Calculated properties

1. Na3HgF6 (space group R3): r2SCAN meta-GGA a-axis lattice constant 5.731 angstrom, lattice parameter c 15.04 angstrom, calculated density 4.466 g/cm³, mean nearest-neighbour distance 2.207 angstrom, d_min(F–first shell) 2.178 angstrom, maximum first-shell F–neighbour separation r_max 2.377 angstrom
2. B2 RuTi, [111] axis strained uniaxially by -3%: r2SCAN meta-GGA a-axis lattice constant 3.057 angstrom, calculated density 8.666 g/cm³, mean nearest-neighbour distance 2.576 angstrom, d_min(Ti–first shell) 2.576 angstrom, maximum first-shell Ti–neighbour separation r_max 2.671 angstrom, strain averaged over the two transverse directions 1.012 %; vs lab value: unstrained RuTi (Pm-3m): a = 3.06 Å
3. RhPt2Fe (space group I-4m2, no. 119), at 4 GPa: r2SCAN meta-GGA a-axis lattice constant 3.843 angstrom, lattice parameter c 7.629 angstrom, calculated density 16.18 g/cm³, mean nearest-neighbour distance 2.707 angstrom, average nearest-neighbor distance at the 12-coordinate Pt site 2.711 angstrom
4. ScGe2 (space group Cmcm, no. 63): r2SCAN meta-GGA a-axis lattice constant 3.874 angstrom, unit-cell edge length b 15.03 angstrom, lattice parameter c 3.788 angstrom, calculated density 5.729 g/cm³, mean nearest-neighbour distance 2.681 angstrom
5. Pt3SnS8 (space group C2/m, no. 12): r2SCAN+D3(BJ) a-axis lattice constant 22.37 angstrom, unit-cell edge length b 3.575 angstrom, lattice parameter c 6.183 angstrom, calculated density 6.706 g/cm³, mean nearest-neighbour distance 2.404 angstrom, conventional-cell β 105.9 deg
6. W2Se3Te (space group P3m1), +1.5% biaxial strain in the (0001) plane: r2SCAN+rVV10 a-axis lattice constant 3.406 angstrom, lattice parameter c 13.33 angstrom, calculated density 9.077 g/cm³, mean nearest-neighbour distance 2.577 angstrom, d_min(Te–first shell) 2.709 angstrom, maximum first-shell Te–neighbour separation r_max 2.709 angstrom
7. CoTa5 (space group P4/mmm, no. 123): r2SCAN meta-GGA a-axis lattice constant 3.211 angstrom, lattice parameter c 9.716 angstrom, calculated density 15.98 g/cm³, mean nearest-neighbour distance 2.768 angstrom, mean interatomic distance between cobalt and its 8 nearest neighbouring atoms 2.705 angstrom
8. Ru5Ge (space group P2/m, no. 10): r2SCAN meta-GGA a-axis lattice constant 3.772 angstrom, unit-cell edge length b 3.785 angstrom, lattice parameter c 6.089 angstrom, calculated density 11.61 g/cm³, mean nearest-neighbour distance 2.604 angstrom, conventional-cell β 108.0 deg